HSE06 gives AlAuNi2 in P4/mmm a calculated band gap of 0.0 eV.

Experiment gives unstrained AlO3Y (P63/mmc) a volume of 12.34 Å³/atom (diffraction). GGA-PBEsol predicts that AlO3Y perovskite (under biaxial strain of -0.8% in the (001) plane) has a volume per atom of 10 Å³ per atom.

PET-OMAD-S (machine-learned potential) gives LaPt4Zn in F-43m (remark: without LO-TO splitting) an ω_max(Γ) of 232 cm-1.

r²SCAN gives In4Sr in I4/mmm (lattice fixed to that of KIn4) (remark: without LO-TO splitting) an ω_max(Γ) of 153 cm-1.